| compound | symmetry | functional | result | measured |
|---|---|---|---|---|
| U₂LaK₃Te₆ | C2/m, #12 | r2SCAN+rVV10 | avg. Bader vol. (K) 22.4 Å3; avg. Bader vol. (La) 23.8 Å3; avg. Bader vol. (U) 24.8 Å3; avg. Bader vol. (Te) 51.4 Å3 | - |
| Na₃H₅S₄O₁₆ | P1, #1 | r2SCAN | E_form -1.51 eV/atom | - |
| NpUK₂S₄ | P2/m, #10 | r2SCAN+rVV10 | energy above the convex hull 0.0 meV/atom; E_coh 4.99 eV/atom; volumetric mass density 5.26 g/cm^3; formation energy with SOC -1.829 eV/atom | - |
| Ga₄Ir₅Y₂ | Fmmm, #69 | r2SCAN | minimum Ir–Ga interatomic distance 2.43 Å; minimum Y–Ga interatomic distance 3.18 Å | - |
| Zn₂LaGe₂ | I4/mmm, #139 | r2SCAN | elastic stiffness constant C11 149 GPa; elastic stiffness constant C12 36.1 GPa; elastic stiffness constant C13 59.9 GPa; elastic stiffness constant C33 104 GPa; elastic stiffness constant C44 14.9 GPa; elastic stiffness constant C66 41.8 GPa | - |
| chromium(II) iodide | C2/m, #12 | r2SCAN+U+rVV10 | in-plane m_e* 1.2 m₀; conduction-band density-of-states effective mass 6.3 m₀; conduction band effective density of states N_c at 300 K 4e+20 cm^-3; energy separation to the next conduction band of the same spin 2.14 eV; m_h* 1.7 m₀; in-plane hole effective mass m*_h,∥ 1.5 m₀ | - |
| Cs2AgHoCl6 | Fm-3m | r2SCAN+rVV10 | volume per atom 29.7 Å3/atom | - |
| Cr₂GaBiS₆ | P2₁/m, #11 | r2SCAN | B/G 1.60; longitudinal wave velocity 4.50 km/s; shear-wave speed c_s 2.63 km/s; mean sound speed 2.91 km/s; T_Debye 316 K; minimum phonon thermal conductivity 0.72 W/mK | - |
| C₁₂H₉ClN₄O₃ | Cc, #9 | r2SCAN+SOC | spin splitting of the valence band 0.00 meV; conduction-band spin splitting 0.00 meV | - |
| CoTi₂ | Fd3̄m, #227 | r2SCAN+SOC | local orbital moment on Co for spin quantisation along the a axis 0.029 μB | - |
| LaBiO3 | C2/c | r2SCAN | elastic stiffness constant C46 9.7 GPa | - |
| NpBaLiF₈ | P1, #1 | r2SCAN+U | magnetization M 0.18 Bohr magnetons per atom | - |
| CuMnLa₂N | P4/mmm, #123 | r2SCAN | interband contribution to ε_2 at 3 eV 7.7; interband contribution to ε_2 at 5 eV 7.5 | - |
| Li₅SbSe₄ | Immm, #71 | r2SCAN | splitting of the top two valence bands 1.34 eV | - |
| Sn₄In₃AuBa₂ | P4̄m2, #115 | r2SCAN | elastic stiffness constant C11 50.6 GPa; elastic stiffness constant C12 50.6 GPa; elastic stiffness constant C13 33.2 GPa; elastic stiffness constant C33 69.5 GPa; elastic stiffness constant C44 22.7 GPa; elastic stiffness constant C66 11.2 GPa | - |
| Bi₂In₂Ba₂As | C2/m, #12 | r2SCAN+rVV10 | avg. Im ε_inter for λ from 800 to 2500 nm 16 | - |
| SrCuAlTe3 | P21/m | r2SCAN+rVV10 | volume per atom 27.4 Å3/atom | - |
| Mg₅Ca₃Si₈O₂₄ | P1, #1 | r2SCAN | avg. Bader vol. (Ca) 11.5 Å3; avg. Bader vol. (Mg) 4.8 Å3; avg. Bader vol. (Si) 2.8 Å3; avg. Bader vol. (O) 14.8 Å3 | - |
| Ni₆MnV | P4/mmm, #123 | r2SCAN | interband contribution to ε_2 at 0.5 eV 51; interband contribution to ε_2 at 0.75 eV 62; interband contribution to ε_2 at 1 eV 73; interband contribution to ε_2 at 1.25 eV 67; interband contribution to ε_2 at 1.5 eV 52; interband contribution to ε_2 at 2 eV 41 | - |
| Ca2Zn(BO3)2 | C2/m | r2SCAN | Zn NQCC (absolute value) 14.6 MHz; highest zero-field quadrupole resonance frequency of the Zn nuclei 4.17 MHz; main component V_zz of the EFG tensor at B 2.70 ×10²¹ V/m²; electric field gradient asymmetry η at the boron nucleus 0.11; B NQCC (absolute value) 2.65 MHz; highest zero-field quadrupole resonance frequency of the B nuclei 1.33 MHz | - |
| RhNa₅O₄ | C2/m, #12 | r2SCAN | effective electron mass in the b direction 14 m₀; electron effective mass at 19° from the c axis 26 m₀ | - |
| Pd₂SrSb₂ | P2₁/m, #11 | HSE06 | calculated band-gap energy 0.00 eV | Pd2SrSb2 (I4/mmm): band gap 0 eV (a metal, no gap) |
| NiZr₂ | C2/m, #12 | r2SCAN | main component V_zz of the EFG tensor at Ni 6.43 ×10²¹ V/m²; electric field gradient asymmetry η at the nickel nucleus 0.56; Ni NQCC (absolute value) 25.2 MHz; highest zero-field quadrupole resonance frequency of the Ni nuclei 13.2 MHz | - |
| V4FeNi5 | P4/mmm | r2SCAN | number of electrons in occupied 3d states per V atom 4.0; occupied V 3d band centre relative to E_F -1.95 eV; number of electrons in occupied 3d states per Fe atom 6.7; occupied Fe 3d band centre relative to E_F -2.98 eV; number of electrons in occupied 3d states per Ni atom 8.8; occupied Ni 3d band centre relative to E_F -2.47 eV | - |
| Co₂Sc₃Ge₄ | C2/m, #12 | r2SCAN | elastic stiffness constant C11 171 GPa; elastic stiffness constant C12 96.4 GPa; elastic stiffness constant C13 48.3 GPa; elastic stiffness constant C22 198 GPa; elastic stiffness constant C23 53.9 GPa; elastic stiffness constant C33 230 GPa | - |
| SrFePtO6 | P312 | r2SCAN | compression modulus 110 GPa | - |
| Al₅Ni₂ | P6₃/mmc, #194 | r2SCAN | number of electrons in occupied 3d states per Ni atom 8.9; occupied Ni 3d band centre relative to E_F -2.93 eV; number of electrons in occupied 3p states per Al atom 2.2; occupied Al 3p band centre relative to E_F -4.60 eV | - |
| NaRb₃Cs₄Br₈ | R3̄m, #166 | r2SCAN+rVV10 | average QTAIM charge of Cs 0.83 e; average QTAIM charge of Rb 0.83 e; average QTAIM charge of Na 0.90 e; average QTAIM charge of Br -0.84 e | - |
| TaBa₃NaO₆ | R3̄c, #167 | r2SCAN | avg. Bader vol. (Na) 8.6 Å3; avg. Bader vol. (Ba) 24.2 Å3; avg. Bader vol. (Ta) 9.0 Å3; avg. Bader vol. (O) 15.4 Å3 | - |
| FeWO4Cl | P4/nmm | HSE06 | largest sphere-integrated Fe moment magnitude 3.98 μB; largest sphere-integrated Cl moment magnitude 0.10 μB | - |
| ScAgGeS₃ | Pnma, #62 | r2SCAN | energy above the convex hull 83 meV/atom; E_coh 4.26 eV/atom; volumetric mass density 4.26 g/cm^3 | - |
| Y₃Ge₂ | P4/mbm, #127 | r2SCAN | number of electrons in occupied 4d states per Y atom 2.0; occupied Y 4d band centre relative to E_F -1.80 eV; number of electrons in occupied 4s states per Ge atom 1.3; occupied Ge 4s band centre relative to E_F -8.55 eV; number of electrons in occupied 4p states per Ge atom 3.1; occupied Ge 4p band centre relative to E_F -2.42 eV | - |